Calculated properties

CaMoO$_4$(110) slab (space group I4$_1$/amd, no. 141), 10.4 Å film | HSE06 | theoretical smallest direct gap: 5.292 eV [experiment: bulk CaMoO4 (tetragonal scheelite, I41/a): band gap 4.5 eV (single crystal, optical absorption)]
Fr$_3$OI(10$\bar{1}$0) slab (space group P6$_3$/mmc, no. 194), 7.0 Å film | HSE06 | theoretical smallest direct gap: 2.398 eV
AgCl(11$\bar{2}$0) slab (space group R3m, no. 160), 8.4 Å film | PBEsol | theoretical smallest direct gap: 1.640 eV [experiment: bulk AgCl (Fm-3m): smallest direct gap 5.1 eV (roughly, at an unstated temperature, from the absorption edge)]
Pb$_2$CdSnTe$_4$(11$\bar{2}$0) slab (space group R3m, no. 160), 8.9 Å film | HISS | theoretical smallest direct gap: 1.361 eV
YCuSTe (space group P2$_1$/c, no. 14) | HISS+SOC | theoretical smallest direct gap: 1.297 eV | hole mass (harmonic mean over directions): 0.411 m_e
ordered Ga$_{0.75}$Al$_{0.25}$As(11$\bar{2}$0) slab (space group P3m1, no. 156), 6.0 Å film | r²SCAN | theoretical smallest direct gap: 1.202 eV [experiment: Ga0.75Al0.25As (alloy, F-43m): band gap 1.81 eV (film, 300 K, direct, reflectivity)]
Ge$_2$Si$_5$C(010) slab (space group Cm, no. 8), 9.2 Å film | HSE06 | theoretical smallest direct gap: 0.611 eV
Ga$_4$BP$_4$Sb(11$\bar{2}$0) slab (space group R3m, no. 160), 3.8 Å film | HSE06 | theoretical smallest direct gap: 2.023 eV
RbMnO$_4$ (space group Pnma, no. 62) | HSE06 | theoretical smallest direct gap: 3.628 eV
Mg2C3 (space group Pnnm), (001) surface, 7.4 Å film | HSE06 | theoretical smallest direct gap: 1.846 eV
Li2TeS3 (space group P21/c), (001) surface, 11.5 Å film | HSE06 | theoretical smallest direct gap: 1.803 eV [experiment: bulk Li2TeS3 (P21/c): optical gap 1.95 eV (at an unstated temperature, from the optical absorption spectrum)]
Mg$_3$Zn$_3$S$_5$Se(010) slab (space group Cm, no. 8), 11.8 Å film | HSE06 | theoretical smallest direct gap: 3.705 eV
alpha-Na$_2$UO$_4$(100) slab, 11.4 Å film | HSE06 | theoretical smallest direct gap: 3.594 eV
ordered In$_{0.25}$Al$_{0.75}$As$_{0.5}$Sb$_{0.5}$(11$\bar{2}$0) slab (space group R3m, no. 160), 6.4 Å film | HSE06 | theoretical smallest direct gap: 0.828 eV
HfSiC$_2$(010) slab (space group Pmc2$_1$, no. 26), 18.6 Å film | HSE06 | theoretical smallest direct gap: 1.065 eV
ordered Sn$_{0.6}$Ge$_{0.4}$Se$_2$ (space group C2/m, no. 12) | HSE06+D3(BJ) | theoretical smallest direct gap: 0.861 eV
CuC$_3$NH$_4$I (space group P$\bar{1}$, no. 2), atomically thin sheet, 2 layers | PBEsol+D3 | theoretical smallest direct gap: 1.086 eV
ordered InTe$_{0.5}$Se$_{0.5}$ (space group P$\bar{3}$m1, no. 164) | evGW0@r²SCAN | theoretical smallest direct gap: 1.105 eV
Ag3AsSe4 (space group Pmn21), (100) surface, 8.0 Å film | HSE06 | theoretical smallest direct gap: 2.360 eV
Li$_2$CaBr$_4$ (space group C2/m, no. 12) | HISS | theoretical smallest direct gap: 6.458 eV | hole mass (harmonic mean over directions): 1.150 m_e
ordered Ga$_{0.6}$Al$_{0.4}$P(100) slab (space group C2, no. 5), 8.6 Å film | r²SCAN+D3(BJ) | theoretical smallest direct gap: 1.512 eV
SrMg$_2$O$_3$(010) slab (space group Immm, no. 71), 8.3 Å film | HISS+SOC | theoretical smallest direct gap: 4.711 eV
KN$_3$(10$\bar{1}$0) slab (space group R$\bar{3}$m, no. 166), 10.7 Å film | HSE06 | theoretical smallest direct gap: 2.845 eV
MgTiN$_2$(10$\bar{1}$0) slab (space group R$\bar{3}$m, no. 166), 3.5 Å film | HSE06 | theoretical smallest direct gap: 1.740 eV
BiNO$_4$ (space group Aem2, no. 39), atomically thin sheet, 2 layers | HSE06+D3 | theoretical smallest direct gap: 4.475 eV
ordered Ge$_{0.25}$Si$_{0.75}$ (space group I$\bar{4}$2d, no. 122) | TASK | theoretical smallest direct gap: 1.100 eV
MgF$_2$, (110) surface slab, about 10 Å thick | HSE06 | theoretical smallest direct gap: 8.039 eV
Mo5S7SeTe2 (space group Cm), sheet, 2 layers | HISS | theoretical smallest direct gap: 1.818 eV
ordered Cd$_{0.6}$Zn$_{0.4}$S$_{0.2}$Se$_{0.8}$ (space group R3m, no. 160) | HSE06 | theoretical smallest direct gap: 1.638 eV
Pb$_4$AsI$_5$(100) slab (space group C2/m, no. 12), 9.6 Å film | HISS+SOC | theoretical smallest direct gap: 0.980 eV
ordered Ga$_{0.2}$Al$_{0.8}$N(110) slab (space group I4/m, no. 87), 13.7 Å film | r²SCAN+D4 | theoretical smallest direct gap: 2.978 eV
Te$_2$Se (space group P6$_3$mc, no. 186), atomically thin sheet, 2 layers | HSE06+D3(BJ) | theoretical smallest direct gap: 1.016 eV | hole mass (harmonic mean over directions): 1.036 m_e